HSE06 gives ordered LaAl0.25Ga0.75 in Cm (under biaxial strain of -2% in the (001) plane) a volume of 28.1 Å³/atom. PBEsol predicts that MgYNi2Bi2 in P-3m1 has a volume of 19.7 Å³/atom. r2SCAN gives Rb2Ca2SbBi in P4mm (uniaxially strained by +3% along [100]) a volume of 42.8 Å³/atom. r2SCAN predicts that Cs2AgBiBr6 double perovskite has a volume of 36.5 Å³/atom. r2SCAN predicts that pyrochlore Lu2Ge2O7 has a volume of 10.7 Å³/atom. Measurements on Lu2Ge2O7 (P41212) find a volume of 12.43 Å³/atom (diffraction). PBEsol predicts that Al2O3 in Pnma (remark: doubtful: two programs disagree under PBEsol) has a volume of 11.0 Å³/atom. Measurements on Al2O3 (R-3c) find a volume of 8.48 Å³/atom (diffraction). HSE06 gives ScCoC2 in Amm2 a volume of 10.3 Å³/atom. PBEsol gives ZrTaRh2 in P4/mmm a volume of 16.3 Å³/atom.